Computed values

When Au₂Nb₃ (space group I4/mmm) (ε_[100] = +3%, uniaxial) is calculated with OFR2, the volume is 17.5 A^3/atom. Experimentally, unstrained Au2Nb3 (I4/mmm) has a volume of 17.34 Å³/atom (diffraction).
When CaGaH5 (space group P21) (+3% biaxial strain in the (001) plane) is calculated with DFT (PBEsol), the volume is 10.5 A^3/atom.
When OTi₆ (space group P3̄1m) (ε_[112̄0] = +1%, uniaxial) is calculated with DFT (PBEsol) (remark: without LO-TO splitting), the highest-frequency Γ mode without LO–TO splitting is 516 cm⁻¹.
When AlCuNi₂ (space group I4/mmm) (-0.5% (001) biaxial strain) is calculated with rev-vdW-DF2, the computed energy band gap is 0.00 eV.
When Co₂ScZr (space group Cmmm) is calculated with hybrid DFT (HSE06), the magnetic moment per atom is 0.29 μB per atom.
When TaCuZn2 (space group P4/mmm) is calculated with hybrid DFT (HSE06) (remark: without LO-TO splitting), the highest-frequency Γ mode without LO–TO splitting is 213 cm⁻¹.
When GeRhSi₂Sr (space group I4mm) is calculated with hybrid DFT (HSE06), the electronic DOS in a window of about ±0.2 eV centered on the Fermi energy is 0.302 states/eV per atom.
When Cu₃Pt (space group Pm3̄m) (ε_[110] = +2%, uniaxial) is calculated with BLYP, the volume is 13.7 A^3/atom.